DFT results

crystal & space group & system & experiment & theory & result \\
\hline
ZrTiSi₂ & P2₁/m & - & - & DFT (PBEsol) & volume 16.0 Å^3/atom \\
CdZnO₂ & Pmn2₁ & In substitutional on Cd (InCd), doped with 12.5% indium & - & DFT (PBEsol) & lattice parameter a 3.395 Å; lattice parameter b 6.066 Å; unit-cell edge length c 5.311 Å; mean dopant-site bond length (CN = 4) 2.095 Å; per-atom volume change ΔV/V_0 0.070 % \\
TiSnS2Se2 & P3m1 & neutral Se vacancy (next to 3 Ti), 24-atom cell & - & r2SCAN meta-GGA & calculated largest E_g near the Fermi energy 0.339 eV; calculated HOMO-LUMO gap 0.000 eV \\
(110)-oriented B1 strontium telluride surface & - & d_slab = 18.7 Å & SrTe (Fm-3m): electron affinity = 2.4 eV (temperature dependence of conductivity and thermionic emission) & HSE06+D3(BJ) & electron affinity 2.46 eV \\